We ran DFT-PBE on WSiC2 in No. 156 (remark: doubtful: it includes the strain energy of another functional's geometry) and found that its heat of formation is 0.3 eV per atom.

We ran DFT (LDA) on a (001) slab of nickel monosilicide (approx. thickness 11 Å, Pt instead of the outermost Ni) and found that its vacuum work function is 4.8 eV.

We ran HSE06@PBE on the (010) facet of ordered Cd0.5Zn0.5Te in No. 8 (6.6 Å thick film) (remark: doubtful: the k-points may have missed a band edge, or a crossing of bands) and found that its computed E_g is 2.3 eV.

We ran SevenNet-l3i5+D3(BJ) (machine-learned potential) on neutral interstitial nitrogen in zinc silicon nitride in No. 160 (relative to the pure elements, supercell of 28 atoms) and found that its E_f is 2.2 eV.

We ran DFT-PBEsol on the (100) facet of IrPtGeSi in No. 31 (10.8 Å thick film) and found that its average DOS within approximately ±0.2 eV of the Fermi level is 0.377 states/eV per atom.

We ran EAM (force field) on Co2AgCu4 in No. 12 and found that its incompressibility is 121 GPa.

When the (111) surface of L12 LaSn3 in Pm-3m (8.2 Å film) is calculated with PW91 (remark: doubtful: it includes the strain energy of another functional's geometry), the surface formation energy is 0.4 J/m^2.

We ran PBE+D3(BJ) on the (11-20) facet of ordered AlP0.5As0.25Sb0.25 in No. 160 (8.0 Å thick film) and found that its VBM depth below vacuum is 5.2 eV.

When YSc2N3 in No. 139 is calculated with DFT (r2SCAN), the mean atomic volume is 13 Å^3/atom.

When spinel CoCr2O4 in Fd-3m is calculated with DFT (r2SCAN), the largest single-site spin moment (m_max) is 2.846 μB.

We ran DFT-PBE on N substituting for C (next to 6 Zr) in Hf3Zr2C5 in R-3m (6.67% N) and found that its average DOS within approximately ±0.4 eV of the Fermi level is 0.151 states/eV per atom.

We ran MACE-MPA-0+D3(BJ) (machine-learned potential) on Zn6SeTe5 in P3m1 and found that its heat of formation is -0.4 eV per atom.

We ran PET-OMat-S (machine-learned potential) on a free-standing 2D crystal of Al3BN4 and found that its maximum zone-centre phonon frequency ω_max of the modelled cell is 1028 cm-1.

When the (10-11) surface of GeSb2Te4 in R-3m (3.8 Å film) is calculated with DFT (r2SCAN), the average DOS within approximately ±0.2 eV of the Fermi level is 0.454 states/eV per atom.

Experiment gives bulk SiP2 (Pbam) an optical gap of 1.89 eV (300 K, optical absorption). When a free-standing 2D crystal of silicon diphosphide in No. 55 (2L) is calculated with PBE+D3(BJ), the computed E_g is 1.0 eV.

We ran BLYP on a (110) film of InP (about 8 Å thick, with As for the outermost P) and found that its VBM depth below vacuum is 4.6 eV.

When tantalum(IV) selenide in No. 194 is calculated with DFT (LDA), the heat of formation is -0.8 eV per atom.

When the (010) facet of WSiGe in No. 59 (16.1 Å thick film) is calculated with PET-MAD-S 1.6 (machine-learned potential), the surface formation energy is 1.7 J/m^2.

We ran DFT-PBE on Cl substituting for N in Al6C3N2 in R-3m (1 in 6) (remark: doubtful) and found that its substitution energy E_sub is 3.9 eV.

We ran DFT (r2SCAN) on nickel disilicide in No. 225 and found that its average DOS within approximately ±0.4 eV of the Fermi level is 0.259 states/eV per atom.

We ran DFT-PBEsol on TaWN2 in Pmm2 and found that its average DOS within approximately ±0.4 eV of the Fermi level is 0.393 states/eV per atom.

When the (010) facet of PtPdMg2 in No. 12 (6.0 Å thick film) is calculated with DFT-PBE, the surface formation energy is 1.0 J/m^2.

When the (11-20) facet of ordered Cd0.5Zn0.5S in No. 160 (9.8 Å thick film) is calculated with DFT-PBEsol, the electron affinity χ is 4.1 eV.

When Fe in Fm-3m is calculated with DFT-PBE (remark: doubtful), the average DOS within approximately ±0.2 eV of the Fermi level is 1.611 states/eV per atom and the mean Fermi speed is 3.764 10⁵ m/s.

When the (010) facet of molybdenum diphosphide in No. 36 (22.5 Å thick film) is calculated with DFT-PBEsol (remark: doubtful: it includes the strain energy of another functional's geometry), the surface formation energy is 1.6 J/m^2.

Experimentally, C (graphene, P63/mmc) has a work function of 4.6 eV (monolayer). When a free-standing 2D crystal of 2H graphite (carbon) (2L) is calculated with DFT (LDA), the vacuum work function is 4.7 eV.

When the (11-20) facet of ordered FeSe0.5Te0.5 in No. 187 (8.0 Å thick film) is calculated with PET-OMat-S (machine-learned potential), the surface formation energy is 0.2 J/m^2.

When the (11-20) surface of CuPt-ordered InGaSb2 in R3m (4.5 Å film) is calculated with vdW-DF-cx, the VBM depth below vacuum is 4.7 eV.

We ran DFT (r2SCAN) on Ga2AlAs3 in No. 6 and found that its direction-averaged hole mass m_h (harmonic mean) is 0.168 mₑ.

When MoTe2 (P63/mmc) is measured, the smallest direct gap is 1.06 eV (roughly, as the A exciton's energy, at an unstated temperature, by spectroscopic ellipsometry, on exfoliated multilayer flakes). When 2H-molybdenum(IV) telluride in No. 194 is calculated with DFT (LDA), the computed lowest direct bandgap is 1.011 eV.

When ordered In0.8Ga0.2As in No. 44 is calculated with DFT-PBE, the a-axis length is 4.315 Å, the lattice constant b is 21.58 Å, the unit-cell edge length c is 6.099 Å, the crystallographic density D_x is 5.285 g/cc, the mean nearest-neighbour (NN) spacing is 2.605 Å and the shortest interatomic distance is 2.501 Å.

We ran EAM (force field) on Fe2Pt3Ni3 in No. 25 and found that its G_VRH is 49.24 GPa, its VRH Young's modulus is 135.9 GPa and its ν (Hill average) is 0.380.